formula, symmetry, system, functional, remark, result, measured
monoclinic Ge1 N8 Si5, "Pm, #6", -1.5% biaxial strain in the (001) plane, HSE06@PBE, -, calculated bandgap energy 5.60 eV, -
face-centered cubic Pt, -, -, revPBE, -, D(E) averaged from about 0.2 eV below to about 0.2 eV above EF 1.925 states/eV per atom; mean magnitude of the group velocity on the Fermi surface 3.927 10⁵ m/s; Hill-averaged shear modulus GH 55.41 GPa; VRH Young's modulus 154.0 GPa; c11 287.3 GPa; c12 205.1 GPa, "shear modulus 60.9 GPa (fcc, 298 K, annealed), Young's modulus 172 GPa (fcc), C11 346.7 GPa (single crystal, 300 K), C12 250.7 GPa (fcc, 298 K)"
6H-SiC, "P6_3mc, #186", started as P63mc, GFN1-xTB (tight binding), -, relative total energy (R3m phase taken as zero) -573.3 meV/atom, -
MgGa2Se4, I-42m, -, PET-OMat-S (machine-learned potential), -, Hill-averaged shear modulus GH 19.41 GPa; VRH Young's modulus 49.15 GPa; c11 56.36 GPa; c12 37.33 GPa; c13 21.56 GPa; c33 47.41 GPa, -
low cristobalite (SiO2), -, -, BKS (force field), -, volume 13.2 Å³/atom, volume 14.27 Å³/atom (diffraction)
orthorhombic Al1 As3 Bi1 Ga3, "Amm2, #38", -, GFN1-xTB (tight binding), without LO-TO splitting, ω_max(Γ) 258 1/cm, -
tetragonal Al1 Li2 Pb1, "P4/mmm, #123", -, PET-OMAD-S (machine-learned potential), -, Hill-averaged shear modulus GH 18.43 GPa; VRH Young's modulus 47.08 GPa; c11 68.10 GPa; c12 6.29 GPa; c13 29.23 GPa; c33 52.76 GPa, -
trigonal As1 Mn1 Sb1 V1, "P3m1, #156", at 6 GPa, GGA-PBE, -, D(E) averaged from about 0.2 eV below to about 0.2 eV above EF 0.838 states/eV per atom; mean magnitude of the group velocity on the Fermi surface 2.310 10⁵ m/s; spin polarization near the Fermi level -20.09 %; maximum local spin moment 2.501 μB, -
rhombohedral Cd5 S3 Se2, "R3m, #160", +1.5% uniaxial strain along [0001], GGA-PBEsol, -, mean lateral strain ε_lat -0.468 %, -
orthorhombic Mo2 W3, "Fmmm, #69", -1.2% biaxial strain in the (100) plane, GGA-PBEsol, -, D(E) averaged from about 0.2 eV below to about 0.2 eV above EF 0.503 states/eV per atom; strain energy 9.008 meV/atom; mean in-plane normal stress in the tension-positive convention -7.337 GPa, -
monoclinic O4 Si1 Ti1, "C2, #5", -, LAK, -, me* 2.34 mₑ, -
trigonal C3 Pb1 Si2, "P3m1, #156", -, GGA-PBE, -, bulk modulus 155 GPa, -
orthorhombic As1 Nb1 P1 Ta1, "Imm2, #44", -, GGA-PBEsol, -, volume 16.3 Å³/atom, -
orthorhombic Ca1 Ge1 Mg5 O2 Sn1, "Amm2, #38", -, GGA-PBEsol, -, D(E) averaged from about 0.2 eV below to about 0.2 eV above EF 0.121 states/eV per atom; Hill-averaged shear modulus GH 47.94 GPa; VRH Young's modulus 117.7 GPa, -
ScAuCdAl, F-43m, -, PET-OMat-S (machine-learned potential), -, Hill-averaged shear modulus GH 18.80 GPa; VRH Young's modulus 52.54 GPa; c11 90.25 GPa; c12 83.19 GPa; c44 47.07 GPa; Poisson's ratio from the Hill-averaged bulk and shear moduli 0.398, -
CdMn2GeO6, P-3m1, on the lattice of CdMn2SiO6, GGA-PBEsol, -, total magnetic moment per atom 0.77 μ_B/atom, -
InGaN2, P3m1, -, PBE0, -, calculated minimum direct energy gap 2.027 eV, "In0.5Ga0.5N (alloy, wurtzite, P63mc): band gap 1.75 eV (film, 295 K, optical absorption)"
orthorhombic As3 Mn4 Na4 P1, "Pmm2, #25", -, DFT-LDA, doubtful: it includes the strain energy of another functional's geometry, formation energy from the elements -0.31 eV per atom, -
monoclinic Mo1 S2 Se2 W1, "Cm, #8", -, PBE+D3(BJ), -, volume 18.5 Å³/atom, -
tetragonal Cs1 F5 Fe1 Rb2, "P4/mbm, #127", -, PBE+U, -, formation energy from the elements -2.80 eV per atom, -
tetragonal Ag1 F6 Fe2, "P4_2nm, #102", -, PBE+U, -, maximum local spin moment 4.400 μB, -
tetragonal C1 Hf1 N1 Ti1, "P4/mmm, #123", -, MS2, -, D(E) averaged from about 0.2 eV below to about 0.2 eV above EF 0.269 states/eV per atom; mean magnitude of the group velocity on the Fermi surface 7.275 10⁵ m/s, -
hexagonal Au2 Hg1 Sn1, "P-6m2, #187", at 0.5 GPa, PET-OMat-S (machine-learned potential), -, volume 23.6 Å³/atom, -
SnPt2S6, P-3m1, -, PBE+D3(BJ), -, lowest ω_opt(Γ) (< 0 if imaginary) 30.42 1/cm, -